Compound  Space group  System  Functional  Remark  Result  expt.
NiHfF6  No. 148  T = 300 K  r2SCAN+U  -  phonon thermal conductivity (κ_ph) 4.5 W m-1 K-1; monoisotopic lattice thermal conductivity 4.5 W m-1 K-1; κ_ph with boundary scattering for 100 nm grains 3.7 W m-1 K-1; thermal diffusivity α (lattice only) 1.8 mm²/s; volumetric heat capacity at constant volume 2.46 MJ/(m³ K); anharmonic linewidth/frequency (heat-capacity-weighted, %) 3.3  -
C4H12N12Na2O6  No. 12  holes  r2SCAN+SOC  The holes are so heavy that they may hop rather than move in bands, which the calculation assumes  Seebeck coefficient (1e+18 cm⁻³ doping, 600 K) 730 μV K⁻¹; Seebeck coefficient (1e+19 cm⁻³ doping, 600 K) 531 μV K⁻¹; Seebeck coefficient (1e+20 cm⁻³ doping, 600 K) 332 μV K⁻¹; Seebeck coefficient (1e+21 cm⁻³ doping, 600 K) 121 μV K⁻¹  -
DyCd2  No. 191  -  r2SCAN  -  room-temperature resistivity 29 uOhm cm  -
Zn3Ta2O8  No. 15  -  r2SCAN  -  mean onsite force constant of the zinc atoms 174 N/m; mean onsite force constant of the tantalum atoms 532 N/m; mean onsite force constant of the oxygen atoms 239 N/m  -
MgSnTeO6  No. 163  T = 300 K  r2SCAN  -  phonon frequency below which 50% of the heat is carried 83 cm-1; phonon frequency below which 90% of the heat is carried 192 cm-1  -
CdGaSbSe  No. 160  T = 600 K  r2SCAN+rVV10  -  phonon frequency below which 50% of the heat is carried 34 cm-1; phonon frequency below which 90% of the heat is carried 78 cm-1  -
AgScSe2  No. 164  -  r2SCAN  -  low-frequency dielectric constant 23  -
Ca4P6N12S  I-43m  -  r2SCAN  -  elastic constant C11 214 GPa; elastic constant C12 116 GPa; elastic constant C44 65.3 GPa  -
La2Hf2O5S2  I4/mmm  at 600 K  r2SCAN  -  phonon thermal conductivity (κ_ph) 4.6 W m-1 K-1; monoisotopic lattice thermal conductivity 4.6 W m-1 K-1; κ_ph with boundary scattering for 100 nm grains 3.4 W m-1 K-1; thermal diffusivity α (lattice only) 2.1 mm²/s; volumetric heat capacity at constant volume 2.21 MJ/(m³ K); anharmonic linewidth/frequency (heat-capacity-weighted, %) 3.9  -
MgTiRhGa  No. 216  -  r2SCAN  -  centroid of the Mg-projected phonon DOS 286 cm-1; centroid of the Ti-projected phonon DOS 235 cm-1; centroid of the Rh-projected phonon DOS 141 cm-1; centroid of the Ga-projected phonon DOS 165 cm-1  -
Ga2Ti7O6  No. 12  T = 600 K  r2SCAN  -  50% quantile of the κ_L-weighted phonon frequency distribution for a 100 nm grain size 110 cm-1; 90% quantile of the κ_L-weighted phonon frequency distribution for a 100 nm grain size 240 cm-1  -
Y2P4O13  C2221  -  r2SCAN  -  average volume per atom 14 Å³/atom  volume = 13.56 Å³/atom (diffraction)